With CHGNet 0.3.0 (machine-learned potential), we obtain for Nb₂O₅ (space group No. 55) (-0.5% [010] uniaxial strain) (remark: doubtful: it relaxed to a cell whose proportions differ from the given one's by over 8%) a V/N of 18.4 Å³ per atom. In the lab, unstrained Nb2O5 (C2/c) shows a volume of 11.91 Å³/atom (diffraction).
With PET-MAD-S 1.6 (machine-learned potential), we obtain for 18R-ZnS a V/N of 19.6 Å³ per atom. As measured, ZnS (P63mc) has a volume of 19.81 Å³/atom (diffraction).
Calculations on a sheet of ordered NbSe₁.₅Te₀.₅ with DFT-PBE yield a unit cell dimension a of 3.513 Å, a cell parameter along the b axis of 6.118 Å, an avg. NN distance rNN of 2.638 Å, a thickness t measured between outermost atomic centres of 3.590 Å, a distance from selenium to the closest atom in its first coordination shell of 2.596 Å and a d_max from Se to its first coordination shell of 2.630 Å.
With HSE06@PBE, we obtain for CsSrBr3 (space group P1) (at 4 GPa) a computed bandgap of 5.63 eV.
With rigid-ion Morse (force field), we obtain for BaCaTi2O6 (space group Pmm2) (remark: doubtful: it relaxed to a cell whose proportions differ from the given one's by over 8%) a V/N of 12.1 Å³ per atom.
With DFT-r2SCAN, we obtain for RuCo₂NiSi₈ (space group No. 8) (pressure: 8 GPa) a V/N of 12.7 Å³ per atom.
With PET-OMAD-S+D3(BJ) (machine-learned potential), we obtain for Cu₂CaSnSe₄ (space group No. 121) (remark: doubtful: it relaxed to a cell whose proportions differ from the given one's by over 8%) an elastic stiffness coefficient c11 of 80.39 GPa, an elastic stiffness coefficient c12 of 66.07 GPa, an elastic stiffness coefficient c13 of 51.05 GPa, an elastic stiffness coefficient c33 of 47.53 GPa and an elastic stiffness coefficient c44 of -3.60 GPa.
With HSE06@PBE, we obtain for Sn₂SiGeO₈ (space group No. 71) (biaxial ε∥ = -0.75%, (001) plane) a computed bandgap of 3.51 eV.
Calculations on SrCd₂Ge₂ (space group No. 139) with optB88-vdW yield a formation energy from the elements of -0.31 eV atom⁻¹.
With DFT-r2SCAN, we obtain for rock-salt AlP a V/N of 16.1 Å³ per atom.
Calculations on Ba2HfTaO6 (space group P4/mmm) (-1.2% uniaxial strain along [001]) with PET-MAD-S 1.6 (machine-learned potential) yield a V/N of 14.0 Å³ per atom.
With DFT-r2SCAN, we obtain for TiTaRu₂ (space group No. 123) (biaxial ε∥ = +2%, (110) plane) a DOS near EF (about ±0.2 eV) of 0.747 states/eV per atom and an average Fermi velocity of 3.706 10⁵ m/s.